- triclinic AgCu2PTe4 [P1]: DFT-HSE06 calculated energy gap 0.00 eV
- TiMoAs2 [Pmc21], +2% uniaxial strain along [001], other dimensions held: WC calculated energy gap 0.00 eV
- KCaHgSb [P-43m]: DD-r²SCANH calculated energy gap 1.48 eV
- L12 Fe3Ga [Pm-3m], spins parallel: PBEsol+SOC calculated energy gap 0.00 eV
- InSbS2 [P4/mmm]: GAM calculated energy gap 0.00 eV
- tetragonal LaBi2O4Cl [P4/mmm]: HISS calculated energy gap 2.62 eV; vs experiment: LaBi2O4Cl (P21/c): band gap = 2.79 eV (powder, optical absorption edge)
- Sr2LuSbO6 [C2/m]: HSEsol calculated energy gap 5.33 eV
- monoclinic Ti2CN [C2/m]: vdW-DF-cx calculated energy gap 0.00 eV
- cubic Au2CoSn [Fm-3m]: DFT-HSE06 (remark: not the ground state) calculated energy gap 0.00 eV
- trigonal ordered In0.25Al0.75As0.875Sb0.125 [P3m1]: DFT-HSE06 calculated energy gap 0.28 eV
- monoclinic La2Pd4Pt2Al [C2/m], +2.4% [001] uniaxial strain: r²SCAN-L calculated energy gap 0.00 eV
- trigonal ScBi3Sb2S9 [P3m1]: HSE06+D3 calculated energy gap 1.03 eV